Relaxed structures from a DFT study of Be on Te's site in TeO2 (P41212)

They can include metastable forms and reference structures, such as a clean host or a free molecule. Learned potentials proposed many of the starting structures, and made any amorphous part.

A periodic cell (BeO32Te15, charge -2), relaxed in r2SCAN with forces of up to 0.49 eV/Å left:
48
Lattice="-9.6885 0 0 0 -9.6885 0 -4.8443 -4.8443 7.7035" pbc="T T T"
Te -4.754 -4.673 0.021
Be -8.467 -9.433 0.173
O -7.986 -6.022 0.503
O -3.181 -5.954 0.512
O -8.03 -1.22 0.455
O -3.112 -1.144 0.485
O -8.686 -8.542 1.392
O -4.139 -8.433 1.39
O -9.009 -3.606 1.388
O -4.172 -3.519 1.388
Te -2.556 -7.134 1.849
Te -7.447 -7.199 1.911
Te -7.469 -2.279 1.882
Te -2.564 -2.236 1.923
O -6.151 -10.335 2.423
O -10.915 -5.495 2.379
O -6.08 -5.347 2.442
O -11.071 -10.331 2.484
O -8.619 -11.455 3.273
O -3.762 -11.441 3.301
O -8.548 -6.607 3.339
O -3.663 -6.571 3.271
Te -9.864 -9.843 3.849
Te -5.021 -9.829 3.842
Te -9.838 -4.987 3.836
Te -4.993 -4.965 3.9
O -11.443 -3.707 4.348
O -6.682 -8.622 4.398
O -11.477 -8.533 4.395
O -6.576 -3.729 4.47
O -5.508 -6.261 5.17
O -10.389 -6.117 5.239
O -5.492 -10.96 5.263
O -10.351 -10.939 5.268
Te -12.088 -12.405 5.842
Te -7.147 -12.233 5.847
Te -12.038 -7.39 5.769
Te -7.126 -7.401 5.768
O -13.301 -9 6.28
O -8.506 -8.943 6.302
O -8.486 -4.167 6.258
O -13.158 -4.186 6.426
O -10.842 -12.784 7.237
O -6.048 -7.996 7.192
O -10.93 -7.906 7.209
O -6.167 -12.655 7.332
Te -9.555 -14.403 7.693
Te -14.402 -9.591 7.694

A periodic cell (BeO32Te15), relaxed in r2SCAN with forces of up to 0.57 eV/Å left:
48
Lattice="-9.6885 0 0 0 -9.6885 0 -4.8443 -4.8443 7.7035" pbc="T T T"
Te -4.685 -4.688 0.047
Be -8.937 -9.389 0.481
O -3.027 -5.997 0.469
O -3.072 -1.103 0.487
O -8.167 -1.046 0.499
O -8.033 -6.047 0.562
O -4.181 -8.359 1.365
O -9.019 -3.546 1.379
O -4.09 -3.53 1.403
O -8.903 -8.491 1.724
Te -7.484 -2.198 1.811
Te -2.513 -7.148 1.876
Te -2.502 -2.225 1.886
Te -7.464 -7.19 1.96
O -6.078 -10.323 2.335
O -10.903 -10.318 2.398
O -10.841 -5.583 2.396
O -5.987 -5.434 2.38
O -8.498 -11.401 3.346
O -3.614 -11.345 3.298
O -3.575 -6.568 3.296
O -8.406 -6.494 3.456
Te -9.785 -9.79 3.791
Te -5.017 -9.793 3.79
Te -9.81 -5.014 3.861
Te -4.951 -5.039 3.867
O -6.716 -8.68 4.366
O -11.447 -8.571 4.371
O -11.557 -3.763 4.356
O -6.585 -3.783 4.369
O -5.468 -11.028 5.145
O -5.49 -6.363 5.088
O -10.39 -11.026 5.216
O -10.356 -6.139 5.26
Te -7.016 -12.28 5.723
Te -11.92 -12.155 5.66
Te -7.113 -7.428 5.739
Te -11.997 -7.443 5.772
O -13.26 -9.051 6.276
O -8.494 -8.995 6.282
O -8.419 -4.094 6.294
O -4.661 -13.697 6.83
O -11.061 -12.958 7.125
O -5.782 -12.79 7.177
O -6.034 -8.009 7.168
O -10.908 -7.94 7.234
Te -9.509 -14.402 7.697
Te -14.398 -9.564 7.702

A periodic cell (BeO32Te15, charge +2, atomic moments summing to 1.7 μB), relaxed in r2SCAN with forces of up to 0.37 eV/Å left:
48
Lattice="-9.6885 0 0 0 -9.6885 0 -4.8443 -4.8443 7.7035" pbc="T T T"
Te -4.665 -4.645 0.045
O -8.135 -6.158 0.512
O -3.054 -5.816 0.506
O -3.027 -0.965 0.462
O -8.174 -1.125 0.765
Be -9.283 -9.83 1.261
O -4.223 -8.228 1.252
O -8.872 -3.635 1.415
O -4.145 -3.383 1.384
Te -2.573 -7.084 1.816
Te -7.274 -2.364 1.795
Te -2.541 -2.216 1.77
Te -7.456 -7.202 1.933
O -8.964 -8.45 1.951
O -6.006 -10.351 2.289
O -10.483 -10.318 2.309
O -10.805 -5.649 2.344
O -5.897 -5.454 2.271
O -3.426 -11.212 3.279
O -3.56 -6.583 3.317
O -8.283 -6.399 3.442
O -8.202 -11.585 3.539
Te -4.988 -9.764 3.743
Te -9.798 -5.041 3.814
Te -4.92 -5.018 3.784
Te -9.821 -9.56 3.923
O -11.465 -8.547 4.282
O -6.6 -3.855 4.316
O -11.561 -3.799 4.327
O -6.649 -8.638 4.367
O -5.551 -11.095 4.992
O -5.404 -6.27 5.108
Te -7.312 -12.1 5.223
O -10.412 -10.988 5.154
O -10.358 -6.224 5.181
Te -11.913 -12.147 5.574
Te -12.023 -7.366 5.743
Te -7.028 -7.351 5.723
O -8.542 -4.026 6.114
O -13.232 -9.044 6.234
O -8.505 -8.896 6.287
O -11.066 -12.907 7.073
O -5.975 -7.923 7.185
O -10.985 -7.843 7.237
O -5.065 -14.083 7.347
O -5.983 -13.247 7.354
Te -9.561 -14.296 7.588
Te -14.361 -9.537 7.683

A periodic cell (BeO32Te15, charge +4, atomic moments summing to 1.7 μB), relaxed in r2SCAN with forces of up to 0.43 eV/Å left:
48
Lattice="-9.6885 0 0 0 -9.6885 0 -4.8443 -4.8443 7.7035" pbc="T T T"
O -3.043 -6.012 0.408
O -3.036 -1.148 0.412
O -8.17 -1.135 0.528
Be -8.771 -9.438 0.638
O -8.126 -6.237 0.779
O -4.135 -8.414 1.365
O -9.018 -3.582 1.383
O -4.037 -3.581 1.426
Te -7.433 -2.287 1.805
O -8.581 -8.6 1.934
Te -2.521 -7.126 1.851
Te -2.458 -2.208 1.852
O -6 -10.392 2.155
O -10.769 -10.363 2.378
Te -7.619 -7.05 2.375
O -6.087 -5.841 2.409
O -11.034 -5.478 2.426
O -3.559 -11.261 3.279
O -3.649 -6.678 3.309
O -8.317 -11.484 3.463
Te -4.912 -9.861 3.584
O -8.686 -6.368 3.713
Te -4.906 -5.154 3.798
Te -9.804 -9.82 3.88
O -6.812 -8.103 3.901
Te -10.106 -4.838 3.931
O -6.567 -3.809 4.192
O -11.353 -8.557 4.354
O -11.798 -3.659 4.387
O -5.639 -10.906 4.992
O -10.389 -11.084 5.265
O -5.389 -6.202 5.266
Te -7.162 -12.229 5.392
O -10.663 -5.943 5.365
Te -11.953 -12.098 5.796
Te -11.988 -7.511 5.802
Te -7.078 -7.258 5.754
O -8.385 -8.909 6.178
O -8.419 -4.073 6.205
O -13.107 -9.215 6.341
O -4.611 -13.648 6.95
O -5.917 -8.102 6.97
O -5.784 -13.04 7.149
O -11.068 -12.997 7.188
O -10.829 -7.94 7.218
Te -9.498 -14.359 7.622
Te -14.383 -9.574 7.685
Te -9.396 -9.488 7.665

A periodic cell (BeO32Te15, charge -1, atomic moments summing to 0.8 μB), relaxed in r2SCAN with forces of up to 0.34 eV/Å left:
48
Lattice="-9.6885 0 0 0 -9.6885 0 -4.8443 -4.8443 7.7035" pbc="T T T"
Te -4.697 -9.558 0.002
Be -8.423 -9.437 0.142
O -8.006 -1.216 0.443
O -7.964 -5.972 0.536
O -3.172 -5.949 0.518
O -3.116 -1.153 0.482
O -8.606 -8.517 1.383
O -4.144 -8.42 1.403
O -9.022 -3.577 1.378
O -4.202 -3.535 1.398
Te -2.54 -7.127 1.845
Te -7.462 -7.116 1.939
Te -7.454 -2.27 1.878
Te -2.569 -2.239 1.928
O -6.138 -10.329 2.395
O -10.92 -5.477 2.375
O -11.044 -10.353 2.458
O -6.051 -5.52 2.48
O -8.585 -11.451 3.285
O -3.754 -11.437 3.314
O -3.624 -6.579 3.312
O -8.558 -6.588 3.357
Te -5.006 -9.825 3.82
Te -9.881 -4.938 3.849
Te -9.868 -9.863 3.855
Te -4.949 -5.034 3.952
O -6.673 -8.548 4.325
O -11.467 -3.687 4.342
O -11.464 -8.539 4.38
O -6.515 -3.778 4.491
O -5.517 -10.93 5.248
O -10.396 -6.099 5.236
O -10.341 -10.953 5.277
O -5.442 -6.276 5.26
Te -12.095 -12.376 5.844
Te -7.116 -12.262 5.849
Te -12.025 -7.398 5.757
Te -7.132 -7.398 5.758
O -13.302 -9.001 6.275
O -8.483 -8.948 6.275
O -8.491 -4.152 6.261
O -13.183 -4.168 6.375
O -6.062 -8.016 7.186
O -10.909 -7.914 7.194
O -10.889 -12.798 7.268
O -6.14 -12.636 7.351
Te -14.427 -9.549 7.68
Te -9.586 -9.511 7.698

A periodic cell (BeO32Te15, charge +1, atomic moments summing to 0.8 μB), relaxed in r2SCAN with forces of up to 0.28 eV/Å left:
48
Lattice="-9.6885 0 0 0 -9.6885 0 -4.8443 -4.8443 7.7035" pbc="T T T"
Te -4.65 -4.673 0.056
O -8.087 -6.115 0.528
O -3.034 -5.883 0.499
O -3.03 -1.017 0.45
O -8.256 -1.029 0.755
Be -9.394 -9.655 1.049
O -4.19 -8.275 1.278
O -8.942 -3.595 1.421
O -4.103 -3.438 1.405
Te -2.525 -7.119 1.835
Te -7.386 -2.258 1.846
Te -2.519 -2.228 1.789
O -9.027 -8.394 1.949
Te -7.478 -7.211 1.945
O -10.537 -10.276 2.237
O -6.004 -10.321 2.308
O -10.788 -5.614 2.346
O -5.881 -5.484 2.293
O -3.432 -11.221 3.278
O -3.532 -6.559 3.315
O -8.275 -6.394 3.467
O -8.222 -11.531 3.56
Te -4.995 -9.782 3.788
Te -4.915 -5.055 3.812
Te -9.784 -5.019 3.822
Te -9.782 -9.631 3.853
O -11.421 -8.583 4.297
O -11.567 -3.803 4.323
O -6.629 -3.845 4.274
O -6.666 -8.681 4.397
O -5.489 -11.126 5.041
O -10.43 -11.023 5.119
O -5.44 -6.331 5.095
O -10.35 -6.193 5.191
Te -7.224 -12.187 5.388
Te -11.917 -12.163 5.588
Te -11.972 -7.411 5.741
Te -7.054 -7.381 5.74
O -8.518 -4.061 6.15
O -13.23 -9.057 6.261
O -8.48 -8.946 6.298
O -11.041 -12.907 7.083
O -5.046 -13.942 7.187
O -6.069 -13.093 7.235
O -10.911 -7.894 7.201
O -5.987 -7.941 7.193
Te -9.542 -14.328 7.624
Te -14.371 -9.545 7.701

A periodic cell (BeO32Te15, charge +3, atomic moments summing to 0.8 μB), relaxed in r2SCAN with forces of up to 0.33 eV/Å left:
48
Lattice="-9.6885 0 0 0 -9.6885 0 -4.8443 -4.8443 7.7035" pbc="T T T"
O -3.069 -6.009 0.401
O -2.958 -1.139 0.396
O -8.164 -1.156 0.578
Be -8.758 -9.456 0.665
O -8.1 -6.228 0.772
O -4.124 -8.439 1.35
O -9.018 -3.585 1.405
O -4.051 -3.543 1.392
Te -2.533 -7.12 1.819
Te -7.391 -2.319 1.826
Te -2.448 -2.221 1.833
O -8.576 -8.588 1.933
O -6.037 -10.371 2.199
O -10.768 -10.351 2.393
Te -7.607 -7.047 2.371
O -6.075 -5.838 2.408
O -11.056 -5.456 2.409
O -3.575 -11.267 3.244
O -3.653 -6.685 3.292
O -8.258 -11.546 3.517
Te -4.903 -9.861 3.587
O -8.688 -6.347 3.677
Te -4.895 -5.16 3.805
Te -9.862 -9.775 3.912
O -6.817 -8.092 3.899
Te -10.12 -4.817 3.91
O -6.555 -3.826 4.199
O -11.402 -8.577 4.373
O -11.831 -3.681 4.428
O -5.628 -10.918 4.99
Te -7.195 -12.212 5.346
O -10.403 -11.092 5.258
O -5.381 -6.209 5.264
O -10.637 -5.972 5.3
Te -11.974 -12.101 5.823
Te -12.007 -7.456 5.811
Te -7.097 -7.255 5.768
O -8.381 -8.923 6.173
O -8.453 -4.085 6.175
O -13.077 -9.215 6.386
O -4.584 -13.678 6.968
O -5.919 -8.097 6.966
O -5.755 -13.062 7.152
O -11.081 -12.99 7.201
O -10.789 -7.856 7.185
Te -9.504 -14.395 7.607
Te -9.44 -9.47 7.649
Te -14.369 -9.576 7.699

A periodic cell (BeO32Te15, charge +4), relaxed in r2SCAN with forces of up to 0.27 eV/Å left:
48
Lattice="-9.6885 0 0 0 -9.6885 0 -4.8443 -4.8443 7.7035" pbc="T T T"
Te -9.471 -4.714 0.06
O -2.99 -5.829 0.462
O -3.513 -1.106 0.551
O -8.428 -0.83 0.668
O -8.098 -6.144 0.757
Be -9.691 -9.513 0.927
O -4.372 -8.073 1.182
O -4.102 -3.652 1.484
O -9.047 -3.532 1.466
Te -2.641 -2.291 1.757
Te -2.604 -7.009 1.867
Te -7.641 -1.979 1.899
O -10.889 -10.295 2.108
Te -7.434 -7.212 2.133
O -9.164 -8.615 2.322
O -10.681 -5.794 2.347
O -6.076 -10.346 2.431
O -5.951 -5.633 2.478
O -3.483 -11.477 3.405
O -3.529 -6.333 3.396
O -8.581 -11.119 3.528
O -11.299 -3.442 3.615
Te -9.989 -9.779 3.689
O -8.261 -6.481 3.667
Te -9.714 -5.021 3.783
Te -5.068 -9.816 3.939
Te -5.017 -5.237 4.051
O -11.176 -8.329 4.279
O -6.68 -8.681 4.425
O -6.354 -3.915 4.491
O -3.771 -4.248 5.037
Te -12.152 -12.366 5.138
O -10.797 -10.815 5.057
O -5.31 -11.062 5.319
O -10.42 -5.892 5.315
O -5.4 -6.475 5.354
Te -7.171 -7.495 5.835
Te -11.889 -7.378 5.838
O -8.669 -9.017 6.108
Te -6.661 -12.644 6.151
O -8.356 -4.13 6.244
O -13.158 -8.947 6.378
O -11.182 -13.125 6.663
O -6.215 -8.178 7.314
O -10.799 -7.818 7.296
O -5.615 -13.486 7.445
Te -9.643 -14.191 7.571
Te -9.57 -9.547 7.699

A periodic cell (BeO32Te15, charge +2, net moment 2 μB), relaxed in HSE06 with forces of up to 0.73 eV/Å left:
48
Lattice="-9.6885 0 0 0 -9.6885 0 -4.8443 -4.8443 7.7035" pbc="T T T"
Te -4.652 -4.639 0.061
O -8.139 -6.15 0.497
O -3.076 -5.804 0.499
O -3.038 -0.959 0.461
O -8.16 -1.128 0.789
O -4.212 -8.215 1.246
Be -9.222 -9.862 1.361
O -8.852 -3.627 1.409
O -4.127 -3.382 1.391
Te -2.588 -7.059 1.813
Te -7.265 -2.375 1.797
Te -2.565 -2.202 1.762
O -8.956 -8.443 1.901
Te -7.495 -7.2 1.919
O -5.988 -10.368 2.28
O -10.841 -5.608 2.346
O -5.884 -5.438 2.279
O -10.429 -10.322 2.357
O -3.423 -11.185 3.267
O -3.562 -6.559 3.306
O -8.335 -6.409 3.421
O -8.163 -11.583 3.536
Te -4.996 -9.773 3.734
Te -9.82 -5.047 3.811
Te -4.922 -5.038 3.786
Te -9.837 -9.545 3.97
O -11.465 -8.562 4.333
O -6.592 -3.857 4.333
O -11.55 -3.753 4.318
O -6.651 -8.649 4.365
O -5.551 -11.097 4.974
O -5.43 -6.28 5.101
Te -7.307 -12.094 5.2
O -10.385 -10.974 5.173
O -10.412 -6.2 5.176
Te -11.89 -12.127 5.57
Te -7.015 -7.367 5.71
Te -12.031 -7.366 5.765
O -8.559 -3.989 6.124
O -13.24 -9.032 6.246
O -8.547 -8.886 6.29
O -11.085 -12.899 7.072
O -5.987 -7.942 7.168
O -5.051 -14.217 7.291
O -5.91 -13.405 7.268
O -11.017 -7.814 7.261
Te -9.552 -14.264 7.586
Te -14.348 -9.524 7.688

A periodic cell (BeO32Te15, charge +1, net moment 1 μB), relaxed in HSE06 with forces of up to 0.16 eV/Å left:
48
Lattice="-9.6885 0 0 0 -9.6885 0 -4.8443 -4.8443 7.7035" pbc="T T T"
Te -9.506 -4.683 0.002
Te -4.637 -4.662 0.056
O -3.078 -1.018 0.441
O -8.088 -6.092 0.532
O -3.05 -5.871 0.516
O -8.252 -1.029 0.796
Be -9.389 -9.657 1.082
O -4.187 -8.268 1.265
O -8.936 -3.592 1.426
O -4.088 -3.436 1.397
Te -2.537 -7.106 1.833
Te -2.548 -2.211 1.771
O -9.015 -8.377 1.926
Te -7.501 -7.195 1.935
Te -7.387 -2.26 1.862
O -10.533 -10.268 2.261
O -6.009 -10.342 2.317
O -10.795 -5.623 2.35
O -5.854 -5.488 2.296
O -3.437 -11.214 3.259
O -3.524 -6.569 3.32
O -8.287 -6.38 3.445
O -8.197 -11.559 3.584
Te -5.014 -9.794 3.784
Te -4.913 -5.085 3.817
Te -9.796 -5.032 3.815
Te -9.798 -9.635 3.87
O -11.408 -8.579 4.312
O -6.598 -3.871 4.302
O -11.568 -3.8 4.323
O -6.662 -8.693 4.388
O -5.498 -11.131 5.029
O -10.432 -11.013 5.105
O -5.435 -6.365 5.081
O -10.36 -6.199 5.175
Te -7.207 -12.208 5.38
Te -11.906 -12.164 5.57
Te -11.957 -7.417 5.746
Te -7.036 -7.401 5.729
O -8.54 -4.048 6.138
O -13.232 -9.029 6.269
O -8.48 -8.952 6.296
O -11.048 -12.897 7.057
O -5.067 -13.927 7.218
O -6.04 -13.078 7.239
O -5.999 -7.959 7.183
O -10.905 -7.896 7.196
Te -9.545 -14.301 7.612

A periodic cell (BeO32Te15), relaxed in HSE06 with forces of up to 0.37 eV/Å left:
48
Lattice="-9.6885 0 0 0 -9.6885 0 -4.8443 -4.8443 7.7035" pbc="T T T"
Te -4.662 -4.668 0.057
Be -8.952 -9.39 0.476
O -3.051 -5.997 0.492
O -8.182 -1.053 0.488
O -3.08 -1.098 0.482
O -8.047 -6.048 0.555
O -4.169 -8.366 1.373
O -9.013 -3.551 1.379
O -4.074 -3.518 1.405
O -8.891 -8.482 1.707
Te -7.511 -2.183 1.809
Te -7.479 -7.185 1.941
Te -2.532 -7.135 1.89
Te -2.518 -2.207 1.886
O -6.082 -10.332 2.346
O -10.898 -10.319 2.403
O -10.84 -5.601 2.403
O -5.967 -5.429 2.377
O -8.513 -11.388 3.331
O -3.609 -11.331 3.293
O -3.578 -6.565 3.312
O -8.407 -6.49 3.434
Te -9.797 -9.803 3.796
Te -5.033 -9.805 3.795
Te -4.963 -5.052 3.865
Te -9.808 -5.039 3.856
O -6.699 -8.684 4.372
O -11.432 -8.579 4.382
O -11.54 -3.756 4.351
O -6.575 -3.774 4.386
O -5.471 -11.033 5.147
O -5.505 -6.355 5.092
O -10.396 -11.022 5.209
O -10.366 -6.141 5.253
Te -7.011 -12.281 5.73
Te -11.894 -12.166 5.653
Te -7.095 -7.44 5.738
Te -11.973 -7.461 5.776
O -13.255 -9.038 6.288
O -8.487 -8.99 6.292
O -8.417 -4.08 6.303
O -4.7 -13.706 6.815
O -11.051 -12.952 7.114
O -5.792 -12.816 7.165
O -10.899 -7.955 7.23
O -6.031 -8.018 7.164
Te -9.49 -14.386 7.699
Te -14.388 -9.551 7.702

A periodic cell (BeO32Te15, charge -2), relaxed in HSE06 with forces of up to 0.34 eV/Å left:
48
Lattice="-9.6885 0 0 0 -9.6885 0 -4.8443 -4.8443 7.7035" pbc="T T T"
Te -4.735 -4.653 0.021
Be -8.464 -9.437 0.181
O -7.998 -6.02 0.507
O -3.192 -5.957 0.514
O -8.05 -1.233 0.454
O -3.118 -1.143 0.484
O -8.665 -8.537 1.393
O -4.135 -8.433 1.386
O -8.999 -3.611 1.386
O -4.159 -3.511 1.38
Te -7.457 -7.181 1.911
Te -2.573 -7.123 1.853
Te -7.486 -2.269 1.881
Te -2.572 -2.212 1.922
O -6.162 -10.345 2.429
O -10.922 -5.507 2.386
O -6.064 -5.34 2.45
O -11.061 -10.337 2.48
O -8.623 -11.446 3.268
O -3.757 -11.419 3.293
O -8.557 -6.601 3.324
O -3.661 -6.566 3.271
Te -5.041 -9.841 3.841
Te -9.858 -5.005 3.837
Te -9.875 -9.853 3.855
Te -5.007 -4.967 3.903
O -6.666 -8.611 4.396
O -11.469 -8.524 4.387
O -11.434 -3.717 4.36
O -6.561 -3.731 4.482
O -5.516 -6.251 5.176
O -10.401 -6.12 5.238
O -5.506 -10.961 5.254
O -10.355 -10.925 5.263
Te -12.073 -12.426 5.841
Te -12.025 -7.406 5.767
Te -7.104 -7.408 5.771
Te -7.136 -12.252 5.856
O -13.303 -8.995 6.284
O -8.5 -8.932 6.307
O -8.493 -4.162 6.255
O -13.151 -4.186 6.426
O -10.842 -12.805 7.231
O -6.048 -8.006 7.189
O -10.934 -7.921 7.203
O -6.18 -12.669 7.329
Te -9.54 -14.392 7.692
Te -14.388 -9.582 7.694

A periodic cell (BeO32Te15, charge -1, net moment 1 μB), relaxed in HSE06 with forces of up to 0.41 eV/Å left:
48
Lattice="-9.6885 0 0 0 -9.6885 0 -4.8443 -4.8443 7.7035" pbc="T T T"
Be -8.378 -9.418 0.159
O -7.95 -5.96 0.535
O -3.18 -5.962 0.496
O -8.038 -1.218 0.452
O -3.161 -1.175 0.489
O -8.517 -8.513 1.407
O -4.137 -8.432 1.394
O -9.038 -3.572 1.378
O -4.202 -3.562 1.399
Te -2.575 -7.118 1.841
Te -7.49 -2.258 1.883
Te -2.599 -2.229 1.932
Te -7.46 -7.046 1.954
O -6.147 -10.366 2.413
O -10.949 -5.487 2.404
O -11.071 -10.365 2.47
O -6.086 -5.551 2.483
O -8.61 -11.439 3.281
O -3.769 -11.443 3.319
O -3.672 -6.588 3.28
O -8.554 -6.574 3.36
Te -9.892 -9.864 3.847
Te -5.03 -9.857 3.828
Te -9.929 -4.929 3.865
Te -4.971 -5.04 3.956
O -6.66 -8.531 4.317
O -11.47 -8.533 4.383
O -11.457 -3.67 4.367
O -6.524 -3.796 4.47
O -10.427 -6.091 5.239
O -10.356 -10.932 5.27
O -5.545 -10.932 5.255
O -5.457 -6.269 5.253
Te -12.021 -7.413 5.762
Te -7.13 -7.417 5.753
Te -12.075 -12.366 5.87
Te -7.114 -12.308 5.852
O -13.32 -8.981 6.279
O -8.485 -8.93 6.27
O -8.501 -4.178 6.256
O -13.154 -4.154 6.403
O -6.076 -8.033 7.181
O -10.914 -7.93 7.186
O -10.855 -12.777 7.259
O -6.151 -12.707 7.327
Te -9.546 -14.392 7.702
Te -14.435 -9.519 7.677
Te -9.575 -9.499 7.685

A periodic cell (BeO32Te15, charge +4), relaxed in HSE06 with forces of up to 0.18 eV/Å left:
48
Lattice="-9.6885 0 0 0 -9.6885 0 -4.8443 -4.8443 7.7035" pbc="T T T"
O -2.923 -5.89 0.407
O -9.203 -0.807 0.373
O -3.451 -1.241 0.485
Te -4.679 -9.47 0.601
O -7.844 -5.954 0.647
Be -10.034 -9.275 0.874
O -8.978 -3.433 1.327
O -4.033 -3.639 1.372
Te -8.044 -1.751 1.432
O -4.295 -7.998 1.646
Te -2.532 -2.417 1.712
Te -2.432 -6.814 1.949
Te -7.211 -6.98 2.033
O -1.639 -10.164 2.117
O -5.44 -10.283 2.26
O -9.367 -8.64 2.284
O -10.562 -5.552 2.314
O -5.883 -5.513 2.488
O -8.821 -11.114 3.173
O -3.373 -11.673 3.418
O -3.378 -5.92 3.362
Te -10.183 -9.772 3.534
O -8.2 -6.474 3.509
Te -9.609 -4.958 3.845
Te -4.886 -9.664 4.013
O -11.208 -3.691 4.034
Te -5.019 -5.258 4.142
O -6.641 -8.8 4.258
O -11.243 -8.319 4.25
O -6.572 -4.34 4.839
O -10.763 -10.795 4.962
Te -12.302 -12.328 5.077
O -5.242 -6.764 5.121
O -4.006 -4.08 5.146
O -5.223 -11.029 5.198
O -10.168 -6.101 5.21
Te -7.142 -7.633 5.703
Te -11.691 -7.25 5.788
O -8.544 -9.074 6.056
Te -6.968 -12.661 6.175
O -13.118 -8.884 6.298
O -8.569 -13.613 6.744
O -6.153 -8.263 7.154
O -10.683 -7.907 7.203
O -11.142 -14.343 7.534
O -5.913 -13.09 7.628
Te -14.231 -9.547 7.615
Te -9.491 -9.536 7.621

A periodic cell (BeO32Te15, charge +3, net moment 1 μB), relaxed in HSE06 with forces of up to 0.39 eV/Å left:
48
Lattice="-9.6885 0 0 0 -9.6885 0 -4.8443 -4.8443 7.7035" pbc="T T T"
Te -9.525 -4.714 0.004
O -3.103 -5.983 0.405
O -2.948 -1.123 0.385
O -8.167 -1.174 0.618
Be -8.694 -9.445 0.67
O -8.081 -6.203 0.81
O -4.111 -8.433 1.31
O -9.034 -3.57 1.408
O -4.029 -3.506 1.367
Te -2.565 -7.105 1.796
Te -7.389 -2.345 1.832
Te -2.454 -2.201 1.809
O -8.475 -8.595 1.939
O -6.022 -10.436 2.187
O -10.774 -10.362 2.424
Te -7.626 -7.017 2.404
O -6.076 -5.872 2.436
O -11.101 -5.453 2.417
O -3.557 -11.248 3.228
O -3.664 -6.71 3.28
O -8.2 -11.596 3.56
Te -4.911 -9.899 3.565
O -8.739 -6.335 3.674
Te -4.894 -5.197 3.814
Te -9.909 -9.759 3.935
O -6.824 -8.049 3.926
Te -10.178 -4.817 3.91
O -6.523 -3.87 4.207
O -11.404 -8.571 4.389
O -11.858 -3.675 4.445
O -5.623 -10.954 4.952
Te -7.186 -12.231 5.296
O -10.429 -11.068 5.268
O -5.36 -6.231 5.274
O -10.692 -5.974 5.287
Te -11.975 -12.105 5.83
Te -12.019 -7.455 5.822
Te -7.077 -7.251 5.761
O -8.487 -4.083 6.128
O -8.409 -8.884 6.162
O -13.079 -9.211 6.408
O -4.539 -13.654 6.993
O -5.941 -8.127 6.958
O -5.678 -13.064 7.146
O -11.063 -13.01 7.165
O -10.808 -7.841 7.184
Te -9.494 -14.378 7.578
Te -9.429 -9.43 7.646

A periodic cell (BeO32Te15, charge +2, net moment 2 μB), relaxed in DD-RSH-CAM with forces of up to 0.27 eV/Å left:
48
Lattice="-9.6885 0 0 0 -9.6885 0 -4.8443 -4.8443 7.7035" pbc="T T T"
Te -4.668 -4.593 0.078
O -8.113 -6.089 0.493
O -3.069 -0.904 0.473
O -3.115 -5.727 0.552
O -8.178 -1.114 0.874
O -4.194 -8.168 1.173
Be -9.229 -9.841 1.423
O -8.847 -3.609 1.396
O -4.143 -3.324 1.373
Te -2.618 -2.16 1.74
O -8.958 -8.389 1.812
Te -2.598 -7.025 1.778
Te -7.277 -2.362 1.832
Te -7.527 -7.184 1.884
O -6.002 -10.389 2.301
O -5.863 -5.41 2.292
O -10.388 -10.3 2.419
O -10.848 -5.619 2.356
O -3.438 -11.151 3.24
O -3.555 -6.578 3.273
O -8.34 -6.398 3.374
O -8.119 -11.649 3.585
Te -5.03 -9.803 3.743
Te -9.821 -5.071 3.791
Te -4.916 -5.078 3.798
Te -9.845 -9.551 4.027
O -11.507 -3.74 4.323
O -6.661 -8.728 4.414
O -11.443 -8.58 4.372
O -6.532 -3.909 4.426
O -5.554 -11.142 4.944
O -5.444 -6.374 5.021
O -10.416 -6.219 5.128
Te -7.263 -12.142 5.224
O -10.389 -10.967 5.175
Te -11.871 -12.136 5.556
Te -7.002 -7.407 5.696
Te -12.009 -7.369 5.76
O -8.583 -3.972 6.094
O -13.219 -8.99 6.272
O -8.552 -8.862 6.325
O -11.057 -12.872 7.04
O -5.971 -7.944 7.14
O -5.959 -13.522 7.242
O -10.998 -7.794 7.233
O -5.124 -4.648 7.292
Te -9.549 -14.225 7.564
Te -14.32 -9.497 7.69

A periodic cell (BeO32Te15, charge +1, net moment 1 μB), relaxed in DD-RSH-CAM with forces of up to 0.45 eV/Å left:
48
Lattice="-9.6885 0 0 0 -9.6885 0 -4.8443 -4.8443 7.7035" pbc="T T T"
Te -9.472 -4.654 0.007
Te -4.631 -4.641 0.062
O -3.115 -0.99 0.455
O -8.08 -6.05 0.557
O -3.073 -5.808 0.576
O -8.275 -1.017 0.888
Be -9.406 -9.638 1.118
O -4.158 -8.231 1.206
O -8.921 -3.576 1.42
O -4.102 -3.394 1.369
Te -2.553 -7.076 1.824
Te -2.606 -2.193 1.755
O -9.022 -8.331 1.88
Te -7.53 -7.179 1.923
Te -7.387 -2.25 1.884
O -6.036 -10.355 2.333
O -10.533 -10.225 2.277
O -5.832 -5.483 2.31
O -10.807 -5.631 2.365
O -3.469 -11.204 3.234
O -3.527 -6.572 3.307
O -8.309 -6.37 3.421
O -8.132 -11.634 3.624
Te -5.055 -9.818 3.788
Te -4.918 -5.123 3.834
Te -9.801 -5.049 3.804
Te -9.848 -9.618 3.884
O -11.408 -8.577 4.332
O -11.54 -3.791 4.328
O -6.665 -8.749 4.422
O -6.559 -3.931 4.352
O -5.516 -11.167 4.988
O -5.463 -6.438 5.022
O -10.46 -11.003 5.058
O -10.387 -6.209 5.135
Te -7.19 -12.254 5.363
Te -11.886 -12.171 5.553
Te -7.02 -7.444 5.724
Te -11.933 -7.411 5.756
O -8.541 -4.072 6.121
O -13.183 -8.997 6.317
O -8.455 -8.956 6.333
O -11.008 -12.855 7.024
O -10.846 -7.891 7.146
O -5.106 -13.994 7.239
O -6.02 -13.116 7.238
O -5.968 -7.966 7.155
Te -9.528 -14.27 7.595
